First-principles data

formula, space group, method, bulk modulus [GPa], shear modulus [GPa], Young's modulus [GPa], experiment
Cr2TaWO8, P2, r²SCAN, 214, 97, 254, -
Fe2O3, R-3, r2SCAN+U, 172, 85, 219, "Fe2O3 (R-3c): Young's modulus 228 GPa (298 K); Fe2O3 (hematite, R-3c): bulk modulus 206.6 GPa (298 K, adiabatic); Fe2O3 (trigonal, R-3c): shear modulus 93 GPa (293 K, polycrystal average from single-crystal data)"
orthorhombic Mg2Cu2ZnSi, "Cmcm, #63", r²SCAN, 100, 64, 157, -
monoclinic Mn3B10, "C2/m, #12", GGA-PBEsol, 284, 220, 524, -